Simulation summary

At the r2SCAN meta-GGA level, Mo4Cr3 (I4/mmm) shows a crystal elongation from the Wulff construction of 1, a degree of flatness of the equilibrium particle shape of 1.1, a surface energy weighted by Wulff facet area fractions of 2.76 J/m^2 and a formation energy E_f of 5 nm NPs of 0.459 eV per atom.

At the HSE06 hybrid DFT level, AgAlSnS4 (I-4) shows a theoretical bandgap energy of 2.76 eV.

According to r2SCANh, ordered Na0.0625Li0.9375TaO3 (P-1) has a theoretical Eg (with SOC) of 4.70 eV, a calculated density of 7.04 g/cc and a decomposition energy (negative if stable) of 107 meV/atom.

In experiments on Ba3NiNb2O9 (P-3m1), the density is 6.554 g/cm³ (1:2 ordered hexagonal perovskite, theoretical density from lattice parameters). According to r2SCAN meta-GGA, Ba3NiNb2O9 (P-3m1) has a calculated density of 6.54 g/cc, a decomposition energy (negative if stable) of -42 meV/atom and a cohesion energy of 6.24 eV per atom.

At the the study of adsorption in HSE06+D4 (starting from r2SCAN's structures) level, the (100) surface of BaLa2O4 (Pnma) shows a fluorine adsorption energy E_ads at the HSE06-D4 level of 0.067 eV.

Experiment gives W2N (Fm-3m) a density of 17.893 g/cm³ (X-ray density). At the r2SCAN meta-GGA level, W2N (P6_3/mmc) shows a calculated density of 17.44 g/cc, a decomposition energy (negative if stable) of 72 meV/atom, a cohesion energy of 7.16 eV per atom and a Fermi-level density of states of 0.53 per eV per atom.

According to G₀W₀@r2SCAN, before the exciton, Bi2Ga4O9 (Pbam) has a theoretical G₀W₀ quasiparticle gap (excitonic effects neglected) of 4.94 eV.

According to r2SCAN meta-GGA, the (3 1 -1) Hf2Zr2N3 surface (C2/m) has a surface energy σ of 1.64 J/m^2.

According to r2SCAN meta-GGA, interstitial H (H_i) in BaPdZn (P6_3/mmc) has an E_bind (single H interstitial) of 0.13 eV, a V(host + one H atom) − V(host) of 1.8 Å3 and a total magnetic moment of the cell with one extra H atom relative to the pristine cell of 0.00 μ_B.

At the DFT (PBEsol) level, NaTa3N5 (Cmcm) shows a formation energy from the elements of -1.07 eV per atom.

According to r2SCAN meta-GGA, the (111) surface of Sr17Cu18AgP18 (C2) has a surface energy σ of 0.93 J/m^2.

According to r2SCAN, against HSE06's band edges, interstitial H (H_i) in ordered Mg0.5Cd0.5SiP2 (I-4) has a depth of the donor charge transition level from the CBM of 0.54 eV, a depth ΔE of the deepest defect level from the closer of Ec and Ev of 0.54 eV, an acceptor ionization energy of 1.57 eV and a ΔE_form(H_i, q = +1) at the VBM of 0.31 eV.

According to r2SCAN+rVV10, the (0 1 0) BaO3 surface (Aea2) (remark: about 0.9 eV less on a face of like energy) has a depth of the conduction band minimum below the vacuum level in semilocal DFT of 1.82 eV and a semilocal ionisation potential IP = E_vac − EV of 4.86 eV.

At the r2SCAN+rVV10 level, the (1 1 0) TiNbN2 surface (P4/mmm) shows a work function φ of 2.99 eV.

At the r2SCAN meta-GGA level, Cu2P7 (C2/m) shows a theoretical bandgap energy of 0.80 eV.

At the r2SCAN+U level, MgFeGaO4 (P4_122) shows a calculated density of 4.90 g/cc and a decomposition energy (negative if stable) of 9 meV/atom.

At the r2SCAN+rVV10 level, BaSnP (P4/nmm) shows a magnetization M of 0.00 μB/atom.

According to r2SCAN+rVV10, Ti2InN MAX phase has a magnetization M of 0.00 μB/atom.

At the r2SCAN meta-GGA level, the (10-10) surface of Ba3ZnSb2O9 (P63/mmc) (another cut) shows a surface energy σ of 1.18 J/m^2.

At the r2SCAN meta-GGA level, ordered Ba0.5Sr0.5Hf0.5Zr0.5O3 (F-43m) shows a compression modulus of 161 GPa.

According to r2SCAN meta-GGA, Pt3Cu2 (R-3m) has a magnetization M of 0.00 μB/atom.

According to r2SCAN meta-GGA, Zr12Si3O28(PO4)F (P1) (no spin) has a formation energy from the elements of -3.45 eV per atom.

Measurements on AlSiP3 (Pnma) find a volume of 17.61 Å³/atom (diffraction). According to r2SCAN meta-GGA, AlSiP3 (Pnma) has a mean atomic volume of 17.8 Å3/atom.

According to r2SCAN meta-GGA, the (3 1 -1) CsSb2F7 surface (C2/c) has a surface energy σ of 0.19 J/m^2.

At the r2SCAN meta-GGA level, NiFeGaO4 (Imma) shows a calculated density of 5.79 g/cc, a decomposition energy (negative if stable) of 14 meV/atom and a cohesion energy of 5.07 eV per atom.

According to r2SCAN meta-GGA, Cu2AlBSe4 (I-4) has a compression modulus of 83 GPa.

According to r2SCAN meta-GGA, the (110) surface of TiBe4 (I4/mmm) has a work function φ of 4.61 eV.

When Li3PO4 (Pnma) is measured, the optical gap is 8.16 eV (single crystal, 293 K, optical absorption edge at K = 100 cm-1). According to HSE06 hybrid DFT, beta-Li3PO4 (Pmn21) has a theoretical bandgap energy of 8.01 eV.

According to r2SCAN meta-GGA, CsSnS3 (P-1) has a mean atomic volume of 32.4 Å3/atom.

At the r2SCAN+rVV10 level, SrMg2As2 (P-3m1) shows a mean atomic volume of 24.8 Å3/atom.

According to r2SCAN meta-GGA, La3TaReO10 (Cm) has a largest site-resolved magnetic moment of 0.38 μ_B, a saturation magnetization of 0.00 T and an E(lowest non-FM order) − E(FM) of -1 meV per magnetic atom.

According to HSE06 hybrid DFT, La2MgGeO6 (R-3) has a theoretical bandgap energy of 5.97 eV.